[PET-OMat-S (machine-learned potential)] CaAg2Se2 [P-3m1, No. 164]: elastic constant C44 = 20.84 GPa, Poisson's ratio (Hill average) = 0.325, longitudinal speed of sound in a polycrystal = 3.673 km/s, transverse speed of sound in a polycrystal = 1.872 km/s, elastic Debye temperature = 217.8 K
[PET-OMat-S (machine-learned potential)] Sr2Au3Zn4Sn [P-4m2, No. 115]: elastic constant C44 = 18.78 GPa, Poisson's ratio (Hill average) = 0.374
[SevenNet-l3i5 (machine-learned potential)] Sr2ZrPbO6 [R3, No. 146]: elastic constant C44 = 49.75 GPa, highest zone-centre vibration of the computed cell = 695.1 cm⁻¹, Poisson's ratio (Hill average) = 0.299, longitudinal speed of sound in a polycrystal = 5.444 km/s, transverse speed of sound in a polycrystal = 2.915 km/s, elastic Debye temperature = 394.1 K
[PET-MAD-S 1.6+D3(BJ) (machine-learned potential)] BeZnGe2As4 [I-4]: elastic constant C44 = 58.58 GPa, Poisson's ratio (Hill average) = 0.233, longitudinal speed of sound in a polycrystal = 5.035 km/s, transverse speed of sound in a polycrystal = 2.971 km/s, elastic Debye temperature = 356.0 K
[SevenNet-0 (machine-learned potential)] Au2In3 [P-3m1, No. 164]: elastic constant C44 = 3.48 GPa, Poisson's ratio (Hill average) = 0.449
[HSE] Ti2CoAl3 [P63/mmc, No. 194] (remark: doubtful): elastic constant C44 = 94.10 GPa, Poisson's ratio (Hill average) = 0.190
[GGA-PBEsol] KSrBi [P63/mmc, No. 194]: elastic constant C44 = 17.98 GPa, Poisson's ratio (Hill average) = 0.234, longitudinal speed of sound in a polycrystal = 2.940 km/s, transverse speed of sound in a polycrystal = 1.733 km/s, elastic Debye temperature = 173.2 K
[r²SCAN] LaFeCoB2 [I-4m2, No. 119]: elastic constant C44 = 47.66 GPa, Poisson's ratio (Hill average) = 0.269, longitudinal speed of sound in a polycrystal = 5.950 km/s, transverse speed of sound in a polycrystal = 3.344 km/s, elastic Debye temperature = 466.5 K
[PET-MAD-S 1.6 (machine-learned potential)] Na2CdSiSe4 [I-42m, No. 121]: elastic constant C44 = 11.50 GPa, Poisson's ratio (Hill average) = 0.293, longitudinal speed of sound in a polycrystal = 3.352 km/s, transverse speed of sound in a polycrystal = 1.813 km/s, elastic Debye temperature = 209.5 K
[PET-MAD-S 1.6 (machine-learned potential)] Ti4MoN4 [I4/m, No. 87]: elastic constant C44 = 128.6 GPa, Poisson's ratio (Hill average) = 0.260, longitudinal speed of sound in a polycrystal = 8.483 km/s, transverse speed of sound in a polycrystal = 4.829 km/s, elastic Debye temperature = 732.5 K
[MACE-MPA-0 (machine-learned potential)] Ta6CrRu [I4/mmm]: elastic constant C44 = 77.80 GPa, Poisson's ratio (Hill average) = 0.357, longitudinal speed of sound in a polycrystal = 4.986 km/s, transverse speed of sound in a polycrystal = 2.350 km/s, elastic Debye temperature = 307.5 K
[EAM (force field)] Ni3Co [P63/mmc]: elastic constant C44 = 57.12 GPa, Poisson's ratio (Hill average) = 0.310, longitudinal speed of sound in a polycrystal = 5.443 km/s, transverse speed of sound in a polycrystal = 2.856 km/s, elastic Debye temperature = 427.5 K
[HSE] FeCo3Ga4 [P4/mmm, No. 123] (remark: doubtful): elastic constant C44 = 78.00 GPa, Poisson's ratio (Hill average) = 0.257
[PET-OMat-S (machine-learned potential)] NiCu2Al [R3m]: elastic constant C44 = 52.14 GPa, Poisson's ratio (Hill average) = 0.340, longitudinal speed of sound in a polycrystal = 5.281 km/s, transverse speed of sound in a polycrystal = 2.603 km/s, elastic Debye temperature = 377.1 K
[GGA-PBEsol] PbTe [P63/mmc]: elastic constant C44 = 39.03 GPa, Poisson's ratio (Hill average) = 0.298, longitudinal speed of sound in a polycrystal = 2.907 km/s, transverse speed of sound in a polycrystal = 1.558 km/s, elastic Debye temperature = 160.4 K; vs experiment: PbTe (Fm-3m): Poisson's ratio = 0.26, longitudinal speed of sound = 2807 m/s, transverse speed of sound = 1610 m/s (300 K, ultrasonic pulse-echo); PbTe (rock salt, Fm-3m): Debye temperature = 176.7 K (0 K, from elastic constants, ultrasonic wave velocity)
[MACE-MPA-0 (machine-learned potential)] Nb2Ni3Al [P63/mmc, No. 194]: elastic constant C44 = 60.56 GPa, highest zone-centre vibration of the computed cell = 386.3 cm⁻¹, Poisson's ratio (Hill average) = 0.314, longitudinal speed of sound in a polycrystal = 5.880 km/s, transverse speed of sound in a polycrystal = 3.062 km/s, elastic Debye temperature = 427.4 K
[PET-OMAD-S (machine-learned potential)] TaMoN2 [P-6m2, No. 187]: elastic constant C44 = 256.6 GPa, Poisson's ratio (Hill average) = 0.247, longitudinal speed of sound in a polycrystal = 6.993 km/s, transverse speed of sound in a polycrystal = 4.052 km/s, elastic Debye temperature = 617.2 K
[PET-OMat-S (machine-learned potential)] CaLaCo4As4 [P4/mmm, No. 123]: elastic constant C44 = 48.45 GPa, Poisson's ratio (Hill average) = 0.286, longitudinal speed of sound in a polycrystal = 4.537 km/s, transverse speed of sound in a polycrystal = 2.486 km/s, elastic Debye temperature = 320.8 K
[PET-MAD-S 1.6 (machine-learned potential)] Ta3W4N7 [P-6m2, No. 187]: elastic constant C44 = 105.5 GPa, Poisson's ratio (Hill average) = 0.300
[PET-OMat-S (machine-learned potential)] Pt5Ni3 [P4/mmm, No. 123]: elastic constant C44 = 100.5 GPa, Poisson's ratio (Hill average) = 0.340
[PET-MAD-S 1.6 (machine-learned potential)] Nb2VC2 [P4/mbm, No. 127]: elastic constant C44 = 102.3 GPa, highest zone-centre vibration of the computed cell = 585.7 cm⁻¹, energy of mixing from Nb3C2 and V3C2 in the P4/mbm structure = -44.44 meV/atom, Poisson's ratio (Hill average) = 0.270, longitudinal speed of sound in a polycrystal = 7.326 km/s, transverse speed of sound in a polycrystal = 4.114 km/s
[SG4] Ga2Se2Te [I41md, No. 109]: elastic constant C44 = 17.53 GPa, Poisson's ratio (Hill average) = 0.209, longitudinal speed of sound in a polycrystal = 2.946 km/s, transverse speed of sound in a polycrystal = 1.787 km/s, elastic Debye temperature = 193.7 K
[PET-MAD-S 1.6 (machine-learned potential)] ordered Hf0.5Zr0.5SnS4 [I-4m2, No. 119] (remark: doubtful: the cell is unstable against strain in DFT): elastic constant C44 = 22.47 GPa, Poisson's ratio (Hill average) = 0.394, longitudinal speed of sound in a polycrystal = 4.955 km/s, transverse speed of sound in a polycrystal = 2.072 km/s, elastic Debye temperature = 242.8 K
[PET-OMat-S (machine-learned potential)] NbNi2Si2 [I4/mmm, No. 139]: elastic constant C44 = 89.92 GPa, Poisson's ratio (Hill average) = 0.322, longitudinal speed of sound in a polycrystal = 6.546 km/s, transverse speed of sound in a polycrystal = 3.355 km/s, elastic Debye temperature = 476.0 K